Computed values

MnCoKO4 (space group Pmmn) by PBE+U -> average volume per atom 13.0 Å^3/atom
Sn2Si3CGe4 (space group Imm2), +1% (001) biaxial strain by DFT-PBEsol -> average volume per atom 21.4 Å^3/atom
HfZrRuN3 (space group P21/m) by DFT-PBE -> average volume per atom 11.5 Å^3/atom
β-PbLi by PET-MAD-S 1.6 (machine-learned potential) -> average volume per atom 22.3 Å^3/atom [experiment: volume = 21.84 Å³/atom (diffraction)]